According to AM05, cubic Na₃Si₁₇ (space group Fd3̄m) has a ΔHf of 0.0 eV per atom.
At the GGA-PBEsol level, NaCl-type thulium monoarsenide shows a ΔHf of -1.5 eV per atom. When it is measured, the formation enthalpy is -72.8 kcal/mol (NaCl structure).
At the vdW-DF-cx level, monoclinic OsGe₂ (osmium digermanide) (space group C2/m) shows a ΔHf of -0.1 eV per atom.
According to LDA, BaSn5 (space group P6/mmm) has a ΔHf of -0.4 eV per atom.
According to rev-vdW-DF2, Ag2MoI4O14 (space group C2/c) has a ΔHf of -0.7 eV per atom.
According to revPBE+D3, RuB2-type osmium diboride has a ΔHf of -0.3 eV per atom.
According to HSE, trigonal MgBr₂ (magnesium dibromide) (space group P3̄m1) has a ΔHf of -1.7 eV per atom. In the lab, it shows a formation enthalpy of -524.2 kJ/mol (powder, 298 K, solution calorimetry).
According to optB86b-vdW, hexagonal Au₂Nb (space group P6/mmm) has a ΔHf of -0.2 eV per atom.
At the rev-vdW-DF2 level, orthorhombic Cr₂SiO₄ (chromous orthosilicate) (space group Fddd) shows a ΔHf of -2.1 eV per atom.
At the LDA level, chalcopyrite cadmium tin diarsenide shows a ΔHf of -0.1 eV per atom. In the lab, it shows a formation enthalpy of -60.7 kJ/mol.
According to optB86b-vdW, rocksalt europium(II) oxide has a ΔHf of -3.0 eV per atom. When EuO (Fm-3m) is measured, the formation enthalpy is -587.4 kJ/mol (rock-salt, 298 K).
According to BEEF-vdW, PbCuAsS3 (space group Pmn21) has a ΔHf of -0.3 eV per atom.
According to r2SCAN+D3, LiNiPO4 (space group Pnma) has a ΔHf of -2.2 eV per atom.
At the HSEsol level, cubic spinel cadmium indium oxide shows a ΔHf of -1.6 eV per atom.
At the MACE-MPA-0 (a learned potential that was trained on PBE), at its own relaxed structure and not DFT's level, pyrite-type manganese ditelluride shows a ΔHf of -0.2 eV per atom. In experiments on it, the formation enthalpy is -0.4339 eV/atom.
At the revPBE level, 9R-BaRuO3 (space group R-3m) shows a ΔHf of -1.7 eV per atom.
At the SCAN level, Tl2Hg3Se4 (space group C2/c) shows a ΔHf of -0.3 eV per atom.
At the HSE level, CsGdCdSe3 (space group Cmcm) shows a ΔHf of -1.5 eV per atom.
At the revPBE level, orthorhombic potassium tetrathioantimonate shows a ΔHf of -0.9 eV per atom.
At the PET-OMATPES (a learned potential that was trained on r2SCAN), at its own relaxed structure and not DFT's level, B2 rhodium aluminide (space group Pm3̄m) shows a ΔHf of -1.2 eV per atom. Experiment gives it a formation enthalpy of -212.7 kJ/mol (powder, direct synthesis calorimetry).
According to HSE06+D3, AlB2-type chromium diboride (space group P6/mmm) has a ΔHf of -0.3 eV per atom. In experiments on CrB2 (P6/mmm), the formation enthalpy is -130 kJ/mol (298 K).
At the revPBE+D3 level, Ag3CuS2 (space group I41/amd) shows a ΔHf of 0.0 eV per atom.
According to vdW-DF-cx, rocksalt vanadium(II) oxide (space group Fm3̄m) has a ΔHf of -1.8 eV per atom. In experiments on it, the formation enthalpy is -431.8 kJ/mol, or -2.238 eV/atom (face-centred cubic, 298 K).
According to r2SCAN+rVV10, Cs2CdSn3Se8 (space group P212121) has a ΔHf of -0.8 eV per atom.
According to GGA-PBE, tetragonal Ge₂Na₂Se₆Zn (space group I4/mcm) has a ΔHf of -0.6 eV per atom.
According to HSE06+D3, cubic Cu₃LiS₄Ti (space group P4̄3m) has a ΔHf of -0.9 eV per atom.
According to rev-vdW-DF2, YRh2 (space group Fd-3m) has a ΔHf of -0.8 eV per atom. In experiments on it, the formation enthalpy is -196 kJ/mol (by direct-synthesis calorimetry).
According to r2SCAN-L, Bi2CdS4 (space group C2/m) has a ΔHf of -0.5 eV per atom.
At the HSEsol level, hexagonal Ga₂Y (space group P6/mmm) shows a ΔHf of -0.8 eV per atom. Experimentally, it has a formation enthalpy of -204.3 kJ/mol (powder, high-temperature direct synthesis calorimetry).
According to GGA-PBE, tetragonal VMoO₅ (vanadyl molybdate) (space group P4/n) has a ΔHf of -2.2 eV per atom.
At the AM05 level, CsCl-type CoHf shows a ΔHf of -0.4 eV per atom. As measured, it has a formation enthalpy of -85.6 kJ/mol (298 K, direct synthesis calorimetry).
At the r2SCAN+rVV10 level, triclinic AgBiP₂S₆ (space group P1̄) shows a ΔHf of -0.4 eV per atom.